Computed values

GGA-PBEsol predicts that NiTi3 (space group I4/mmm) has an E_f of -0.09 eV per atom. HISS predicts that OsPd4Sc5 (space group P4/mmm) has an average volume per atom of 17.7 A^3/atom. r²SCAN predicts that Ag2AlBaMg (space group C2) has a density of states within about 0.4 eV of the Fermi energy of 0.551 states/eV per atom and a total energy with respect to the I-4m2-ordered phase of 1.352 meV per atom. SCAN gives W2IrRh3Al2 (space group Cmmm) (remark: doubtful: it includes the strain energy of another functional's geometry) a total energy with respect to the I4mm-ordered phase of -0.102 meV per atom. GGA-PBEsol predicts that SeSn3Te2 (space group I4/mmm) (in the Pb3SeTe2 lattice) has a softest optical mode frequency at q = 0 (negative if unstable) of -71.25 cm-1. PET-OMat-S+D3(BJ) (machine-learned potential) gives As2S2Se (space group R-3m) an elastic stiffness constant C44 of 16.52 GPa and a Poisson's ratio (Voigt–Reuss–Hill average) of 0.268. Experimentally, unstrained TaSe2 (P63/mmc) has a volume of 21.67 Å³/atom (diffraction). r2SCAN+D3(BJ) gives 4Hb-TaSe2 (space group P63/mmc) (-0.8% uniaxial strain along [11-20]) an average volume per atom of 21.8 A^3/atom. HSE gives Ga12Nb (space group Im-3) (remark: doubtful: it includes the strain energy of another functional's geometry) an E_f of -0.07 eV per atom. PET-MAD-S 1.6 (machine-learned potential) gives Li2Ge2Se3 (space group C2/m) an E_f of -0.65 eV per atom. HSE predicts that O6ScY3 (space group R3) (-1.6% uniaxial strain parallel to [0001]) has a calculated VBM–CBM gap of 6.14 eV. GGA-PBEsol gives AsGaNa (space group C2/m) an incompressibility of 36 GPa. r2SCAN+D3(BJ) predicts that KInBr3 (space group R3) (on the lattice of KInCl3) has a conduction-band effective mass of 0.42 m_0. r²SCAN gives H6PdRb2 (space group Fm-3m) an incompressibility of 15 GPa. HSE06+D3 predicts that Ge2H2O3 (space group R-3) has a calculated minimum vertical band gap of 6.715 eV and a median energy of optical excitations of 12.11 eV. GGA-PBEsol gives MgAgInSe2S (space group P1) (P1 order with 56% unlike pairs) a conduction-band effective mass of 0.10 m_0. As measured, unstrained Ge (diamond, Fd-3m) has a refractive index of 4 (298 K). GGA-PBEsol gives 4H-Ge (space group P63/mmc) (+1.5% shear strain between [11-20] and [1-100]) (remark: doubtful: the k-mesh, or the interpolation on it, may be too coarse) a reflectivity R(λ = 589 nm) of 49.33 % and a real part of the complex refractive index at 589 nm of 4.898. r2SCAN+D3(BJ) predicts that C12H12N2Te2 (space group P-1) (P = 2 GPa) has a softest optical mode frequency at q = 0 (negative if unstable) of 52.15 cm-1. rVV10 predicts that C8H18N2S4 (space group C2/m) has a conduction-band effective mass of 1.59 m_0. HSE12 gives AgAuPd2Sn4 (space group P-3m1) (+1.5% axial strain along [0001] at fixed cross-section) (remark: doubtful) a strain-induced change in total energy of 2.274 meV per atom. PET-OMat-S (machine-learned potential) gives WNi4Al3 (space group I4/mmm) an average volume per atom of 12.6 A^3/atom. PET-OMat-S (machine-learned potential) gives BiGeK (space group P63mc) an E_f of -0.16 eV per atom. PET-OMat-S (machine-learned potential) predicts that CuIn2Sn2 (space group C2/m) has a Hill shear modulus of 17.21 GPa, a Hill-averaged Young's modulus of 46.36 GPa, a Poisson's ratio (Voigt–Reuss–Hill average) of 0.347, an isotropic aggregate VP of 3.174 km/s, a polycrystalline transverse sound velocity of 1.538 km/s and a Debye temperature ΘD from the average sound velocity of 177.9 K. HSE06+D3 gives O2SSeTe2 (space group Pm) (biaxially strained by -2% in the (001) plane) a lattice parameter a of 4.326 angstrom, a unit-cell edge length b of 3.520 angstrom, a c-axis length of 7.971 angstrom, a theoretical density of 5.492 g cm⁻³, a mean nearest-neighbour (NN) spacing of 2.121 angstrom and a minimum first-shell distance around S of 2.474 angstrom. r2SCAN+D3(BJ) gives Al2GeSe (space group I-42d) (biaxially strained by -1.6% in the (001) plane) a conduction-band effective mass of 0.33 m_0. MACE-MPA-0 (machine-learned potential) gives GaAl4BP6 (space group Cm) an incompressibility of 89 GPa. HSEsol predicts that Al4FeSc2Si2 (space group I4/mmm) has an average volume per atom of 16.1 A^3/atom. GFN1-xTB (tight binding) gives B4P3Sb (space group Amm2) a polycrystalline transverse sound velocity of 5.284 km/s and a Debye temperature ΘD from the average sound velocity of 736.2 K. HSE gives Co5GaAl4 (space group P4/mmm) an average volume per atom of 11.2 A^3/atom. PBEsol+DMFT predicts that FeO6Sr2Zn (space group Fm-3m) (P = 6 GPa) has a largest persistent d-electron local moment in the paramagnet of 2.864 μB and a largest equal-time local magnetic moment of any d shell of 3.134 μB. In experiments on BaNbO3 (Pm-3m) at ambient pressure, the volume is 13.18 Å³/atom (diffraction). PET-MAD-S 1.6 (machine-learned potential) predicts that cubic perovskite BaNbO3 (space group Pm-3m) (P = 12 GPa) has an average volume per atom of 13.0 A^3/atom. HSE03 predicts that hexagonal N3W2 (P = 3 GPa) has a density of states within about 0.2 eV of the Fermi energy of 0.294 states/eV per atom. HSE gives ordered LiSn0.5Ge0.5S2 (space group Cm) (biaxially strained by -1% in the (100) plane) a first-shell Li bond distance (max.) of 2.474 angstrom and a strain perpendicular to the (100) plane of 0.877 %.